Simulation summary

At the PBE level, TiNbN2 in P4/mmm shows an average volume per atom of 10.2 A^3/atom.

At the PBE level, AuCuSn8 in C222 (-0.5% uniaxial strain along [010]) (remark: doubtful: the k-mesh, or the interpolation on it, may be too coarse) shows an average volume per atom of 25.4 A^3/atom.

According to PBEsol, Ba2GaTaO6 in P4/mmm (under biaxial strain of -1.2% in the (100) plane) has a lowest zone-centre optic mode frequency (negative when imaginary) of 62.16 cm^-1.

At the PBEsol level, Y3Sc4GaN8 in Pmmm shows an a-axis lattice constant of 3.264 Å, a b of 6.493 Å, a unit cell dimension c of 9.225 Å, a D_calc of 5.336 g/cm3, a mean nearest-neighbor separation of 2.260 Å and a d_min(N–first shell) of 2.229 Å.

At the MEAM (force field) level, MnFe2Ni3 in P4/mmm (+0.5% biaxial strain in the (001) plane) shows an average volume per atom of 11.6 A^3/atom.

At the SCAN level, ordered InP0.5Sb0.5 in R-3m (remark: doubtful: it includes the strain energy of another functional's geometry) shows a ΔH_f of -0.03 eV/atom.

At the PBEsol level, cubic perovskite SrRuO3 (remark: doubtful) shows a maximum spin magnetic moment on a single atom of 1.031 μB. As measured, SrRuO3 (Pnma) has an ordered moment of 1.4 μB (for Ru, at a low temperature, by neutron diffraction, on a powder).

At the PET-OMat-S (machine-learned potential) level, Mn3Ni9Ga4 in P4/mmm (under biaxial strain of -0.8% in the (001) plane) shows a strain energy of 0.607 meV/atom and an average in-plane stress (tensile positive) of -1.035 GPa.

At the TPSS level, Ag8S in Immm (remark: doubtful: it includes the strain energy of another functional's geometry) shows a ΔH_f of 0.23 eV/atom.

At the WC level, ordered Hf0.5Zr0.5O2 in Cmmm shows an average volume per atom of 12.6 A^3/atom.

According to PET-OMAD-S (machine-learned potential), TiPO4 in Cmcm (under biaxial strain of +0.5% in the (010) plane) has a strain energy of 0.406 meV/atom and an average in-plane stress (tensile positive) of 1.237 GPa.

According to SevenNet-0 (machine-learned potential), L10 FePt in P4/mmm has a Hill-averaged shear modulus G_H of 57.91 GPa, a polycrystalline Young's modulus (Hill) of 157.1 GPa, a C11 of 219.7 GPa, a C12 of 159.4 GPa, a C13 of 145.2 GPa and a C33 of 319.1 GPa.